Calculated properties

Within r2SCAN, CdB₂GeO₆ [R3̄] is found to have a density of 5.157 g/cm^3, an average distance from each atom to its closest neighbor of 1.524 Å, a unit-cell parameter a of 4.706 Å, a unit-cell parameter c of 15.24 Å and an avg. NN distance at the Cd site (6 neighbors) of 2.325 Å.
Within HISS, CuSrSeF [P4/nmm] is found to have a cell volume per atom of 18.3 Å³/atom. Experimentally, it has a volume of 18.25 Å³/atom (diffraction).
Within r2SCAN, ZnMgSr₂ [P4/mmm] (+2.25% shear strain between [100] and [001]) is found to have an average distance from each atom to its closest neighbor of 3.410 Å, a shortest Sr–neighbor distance in the first coordination shell of 3.340 Å and a largest Sr–ligand distance in the first coordination shell of 3.937 Å.
BiNa₂CsF₆ [R3] was studied in r2SCAN, where its CBM effective mass equals 0.86 m_0.
AlGa₂BAs₄ [R3m] was studied in r2SCAN, where its CBM effective mass equals 0.11 m_0.
Cd₄Se₂STe [Pm] was studied in r2SCAN (remark: without LO-TO splitting), where its top zone-centre optical mode equals 255 cm^-1.
In₂K₃Br₅ [I4/mmm] (+3.38% shear strain between [110] and [001]) was studied in PBEsol (remark: without LO-TO splitting), where its top zone-centre optical mode equals 135 cm^-1.
AlYSi [P6̄m2] was studied in LDA, where its formation energy from the elements equals -0.68 eV/atom.
CaBaTe₂ [R3m] (on the lattice of BaSrTe2) was studied in TASK, where its calculated E_g (direct) equals 3.528 eV.
Within r2SCAN, NiWTa₂ [P4/mmm] is found to have a cell volume per atom of 15.6 Å³/atom.
Within r2SCAN+rVV10, WHf₃N₄ [Cmmm] is found to have a D(E) averaged from about 0.2 eV below to about 0.2 eV above E_F of 0.257 states/eV per atom.
SnCdPbS₃ [P3m1] (-0.75% biaxial strain in the (0001) plane) was studied in SevenNet-0 (machine-learned potential), where its cell volume per atom equals 24.2 Å³/atom.